{"formula": "Zr2NiPt", "sg": "P2_1/m, #11", "xc": "r2SCAN", "interband ε2 (3 eV)": 15, "interband ε2 (5 eV)": 11}
{"formula": "Pt2Ga3", "sg": "P-3m1", "xc": "r2SCAN", "nearest neighbours (Pt–Ga) [Å]": 2.51}
{"formula": "PdSnAs2", "sg": "C2/m", "xc": "r2SCAN", "wavelength (dip in reflectance) [nm]": 580, "reflectance (dip in reflectance) [%]": 55}
{"formula": "LaRh6Ga12", "sg": "R-3m, #166", "xc": "r2SCAN", "mean Bader charge (La) [e]": 1.55, "mean Bader charge (Rh) [e]": -0.92, "mean Bader charge (Ga) [e]": 0.33}
{"formula": "Au2SnBi", "sg": "Pm, #6", "xc": "r2SCAN", "permittivity at 633 nm (ε1)": -22, "permittivity at 633 nm (ε2)": 19}
{"formula": "Mn3WO6", "sg": "R-3, #148", "xc": "r²SCAN+U", "effective density of valence states at 300 K [per cm³]": 2.5e+20, "distance to the next valence band of its spin [eV]": 0.05, "distance to the valence top of the other spin [eV]": 0.22}
{"formula": "Mg8Zr", "sg": "I4/mmm, #139", "xc": "r2SCAN", "plasma frequency [eV]": 3.63, "rms Fermi velocity [×10⁵ m/s]": 4.29, "resistivity times mean free path [×10⁻¹⁶ Ω m²]": 19.1, "lowest plasma frequency [eV]": 3.04, "highest plasma frequency [eV]": 4.59, "resistivity times mean free path along best axis [×10⁻¹⁶ Ω m²]": 14.8}
{"formula": "Cs3ZnI5", "sg": "Pnma, #62", "xc": "r²SCAN+rVV10", "shear modulus [GPa]": 6.2, "Young's modulus [GPa]": 15.9, "Poisson ratio": 0.28, "density [g/cm³]": 4.40, "hydrostatic bulk modulus [GPa]": 11.9, "universal anisotropy index": 0.31}
{"formula": "Ag2Zn7Al2", "sg": "C2/m, #12", "xc": "r2SCAN", "formation energy [eV/atom]": 0.04}
{"formula": "RbWAsO6", "sg": "P312, #149", "xc": "r2SCAN", "r2SCAN gap without the coupling [eV]": 2.36}
{"formula": "C12H12Br4N2O4", "sg": "C2/c, #15", "xc": "r²SCAN with spin–orbit coupling", "valence spin splitting [meV]": 0.00, "valence spin splitting coefficient α [eV Å]": 0.00, "conduction spin splitting [meV]": 0.00, "conduction spin splitting coefficient α [eV Å]": 0.00}
{"formula": "MgAg6Al", "sg": "P-6m2, #187", "xc": "r2SCAN", "volume [Å³/atom]": 17.0}
{"formula": "K2Zn4Mn2Si4O15", "sg": "Imm2, #44", "xc": "r²SCAN+U", "mean Bader charge (K) [e]": 0.87, "mean Bader charge (Zn) [e]": 1.36, "mean Bader charge (Mn) [e]": 1.53, "mean Bader charge (Si) [e]": 3.31, "mean Bader charge (O) [e]": -1.56}
{"formula": "LaPd2SiP", "sg": "I4mm, #107", "xc": "r2SCAN", "states at the Fermi level [per eV per atom]": 0.38}
{"formula": "TiCoPdZn", "sg": "P4mm, #99", "xc": "r2SCAN", "formation energy [eV/atom]": -0.44}
{"formula": "Nb4MoRu", "sg": "P4/mmm, #123", "xc": "r2SCAN", "shear modulus [GPa]": 78.7, "Young's modulus [GPa]": 211, "Poisson ratio": 0.34, "density [g/cm³]": 9.36, "hydrostatic bulk modulus [GPa]": 218, "universal anisotropy index": 0.15}
{"formula": "Mg8NiGa2", "sg": "C2/m, #12", "xc": "r2SCAN", "interband ε2 (3 eV)": 11, "interband ε2 (5 eV)": 2.1}
{"formula": "TaMoC", "sg": "P3m1", "xc": "r2SCAN", "absorption of a small sphere in water (400 to 700 nm) [μm²/μm³]": 11, "absorption of a small sphere in water (700 to 1350 nm) [μm²/μm³]": 3.8}
{"formula": "RbAlCrF6", "sg": "Imma, #74", "xc": "r²SCAN+U", "nearest neighbours (Al–F) [Å]": 1.79, "nearest neighbours (Cr–F) [Å]": 1.97, "nearest neighbours (Rb–F) [Å]": 2.96}
{"formula": "Li2Fe4O3F8", "sg": "P-1, #2", "xc": "r²SCAN+U shifted to the HSE06 gap", "refractive index at long wavelengths": 1.73, "electronic permittivity": 3.00, "refractive index at 589 nm": 1.78, "birefringence at long wavelengths": 0.154, "birefringence at 589 nm": 0.185, "Abbe number": 19}
{"formula": "URuS3", "sg": "Pnma, #62", "xc": "r2SCAN", "nearest neighbours (Ru–S) [Å]": 2.40, "nearest neighbours (U–S) [Å]": 2.68}
{"formula": "Tl3TbBi2S6", "sg": "C2/m, #12", "xc": "r²SCAN+rVV10", "formation energy [eV/atom]": -0.91}
{"formula": "VRh4Zn2In", "sg": "P4/mmm", "xc": "r2SCAN", "bulk modulus [GPa]": 204}
{"formula": "Ag3InBr2Cl6", "sg": "C2/m, #12", "xc": "r²SCAN+rVV10", "volume [Å³/atom]": 24.3}
{"formula": "ScIrSi2", "sg": "Pnma, #62", "xc": "r2SCAN", "field gradient Vzz (Sc) [×10²¹ V/m²]": -2.28, "field gradient's asymmetry (Sc)": 0.24, "quadrupole coupling size (Sc) [MHz]": 12.1, "highest NQR line (Sc) [MHz]": 2.58}
{"formula": "NaNbSe2", "sg": "P6_3/mmc, #194", "xc": "r²SCAN shifted to the HSE06 gap", "computed onset above band gap [eV]": 0.54, "onset of direct absorption at 10 per μm [eV]": 1.55, "direct absorption at 589 nm [per μm]": 41, "efficiency of an ideal solar cell 0.5 μm thick by direct absorption [%]": 17.5}
{"formula": "lanthanum zinc titanate", "sg": "R-3, #148", "experiment": "La2ZnTiO6 (P21/c): band gap 3.9 eV (powder, diffuse reflectance)", "xc": "HSE06", "computed band gap [eV]": 4.85}
{"formula": "Sr3MgIrO6", "sg": "R-3c, #167", "xc": "HSE06", "computed least direct gap [eV]": 1.48}
{"formula": "CaSnVO5", "sg": "C2/c, #15", "xc": "HSE06", "computed band gap [eV]": 2.84}
{"formula": "SrIrAl2", "sg": "R-3m, #166", "xc": "r2SCAN", "electrons per atom (filled shells, Ir 5d)": 8.3, "band centre from the Fermi level (filled shells, Ir 5d) [eV]": -2.76, "electrons per atom (filled shells, Al 3p)": 2.4, "band centre from the Fermi level (filled shells, Al 3p) [eV]": -3.02}
{"formula": "Sr2Cu3O4Cl2", "sg": "I4/mmm, #139", "xc": "r2SCAN", "net magnetic moment [μB/atom]": 0.09}
{"formula": "Mg2FeV3O11", "sg": "P-1, #2", "xc": "r²SCAN+U", "elastic constant (C45) [GPa]": -3.1, "elastic constant (C46) [GPa]": 0.7, "elastic constant (C56) [GPa]": 1.3}